Calculated properties

When AgBrCl3Li3 [I4mm] (-2% axial strain in the [110] direction) is calculated with PBE+D3, the theoretical lowest direct band-gap energy E_dir is 3.403 eV.
Experimentally, LuS (Fm-3m) has a volume of 19.12 Å³/atom (diffraction). We ran PBEsol on LuS [P63/mmc] and found that its mean atomic volume is 19.2 Å^3/atom.
We ran MACE-MPA-0 (machine-learned potential) on NbWCo4 [F-43m] (+3% uniaxial strain along [001]) and found that its mean atomic volume is 12.5 Å^3/atom.
Experimentally, unstrained ZrO2 (monoclinic, P21/c) has a smallest direct gap of 5.3 eV (electron energy loss spectroscopy). When anatase-type zirconium(IV) oxide (-1.5% axial strain in the [001] direction) is calculated with HSE06@PBE, the theoretical lowest direct band-gap energy E_dir is 6.065 eV.
We ran PBEsol on a free-standing 2D crystal of O4PbSn3 and found that its length of lattice vector a is 4.066 Å, its lattice constant b is 7.162 Å, its mean nearest-neighbour (NN) spacing is 2.199 Å, its z_max − z_min of the atomic positions is 2.414 Å, its d_min(Sn–first shell) is 2.153 Å and its longest Sn bond length in the first coordination shell is 2.274 Å.
When HfNb5CN5 [P3m1] (at 8 GPa) is calculated with PBEsol, the mean atomic volume is 10.5 Å^3/atom.
When Be3MgS2Te2 [R3m] is calculated with MACE-MPA-0 (machine-learned potential), the bulk modulus is 58 GPa.
When Al3As2Sb [P3m1] is calculated with RPBE, the me* is 0.09 mₑ.